Simulation summary

crystal  space group  case  experimental value  functional  remark  result
orthorhombic Si4CGe3  Amm2, no. 38  -  -  GFN1-xTB (tight binding)  -  V/N 19.7 Å³/atom
orthorhombic Ga3PAsSb  Imm2, no. 44  uniaxial strain ε = +2.4% along [001]  -  PET-MAD-S 1.6 (machine-learned potential)  -  V/N 24.0 Å³/atom
monoclinic AuSbV2O7  C2, no. 5  -1.5% (001) biaxial strain  -  LDA+U  doubtful  effective mass of electrons 1.87 mₑ
tetragonal Mg3Zn2S5  I4/mmm, no. 139  -  -  DFT-PBEsol  -  ΔEf -1.10 eV atom⁻¹
rhombohedral InCrO3  R3c, no. 161  +1% (10-10) biaxial strain  -  vdW-DF2  -  net magnetization 0.60 μB/atom
monoclinic InAl2GaPAs3  Pm, no. 6  +1% (001) biaxial strain  -  MS2  doubtful  effective mass of electrons 0.18 mₑ
Ca4PI5  I4/mmm  -  -  PET-OMAD-S+D3(BJ) (machine-learned potential)  -  elastic stiffness constant C11 75.88 GPa; elastic stiffness constant C12 8.06 GPa; elastic stiffness constant C13 3.02 GPa; elastic stiffness constant C33 34.06 GPa; elastic stiffness constant C44 -4.11 GPa
cubic LaAlO3  -  +2% (001) biaxial strain  unstrained LaAlO3 (R-3c): band gap = 5.6 eV (single crystal, optical measurement)  GW (G0W0 from PBE)  -  theoretical band gap Eg 4.34 eV
AuAgCd2  Fm-3m  on the lattice of AuAgZn2  -  DFT-PBE  -  electronic density of states near the Fermi level (within about 0.2 eV) 0.224 states/eV per atom; mean Fermi speed 15.26 10⁵ m/s; orientationally averaged unscreened plasma frequency 9.268 eV; ρ0λ averaged over transport directions 8.810 10⁻¹⁶ Ω m²
RuSi2  Fm-3m  -  -  DFT-r2SCAN  -  V/N 15.0 Å³/atom
face-centered cubic Mo  -  -  -  DFT-r2SCAN  -  electronic density of states near the Fermi level (within about 0.2 eV) 1.209 states/eV per atom; mean Fermi speed 5.571 10⁵ m/s
trigonal Sn2Pb3Si3  P3m1, no. 156  -  -  DFT-r2SCAN  doubtful: it includes the strain energy of another functional's geometry  ΔEf 0.31 eV atom⁻¹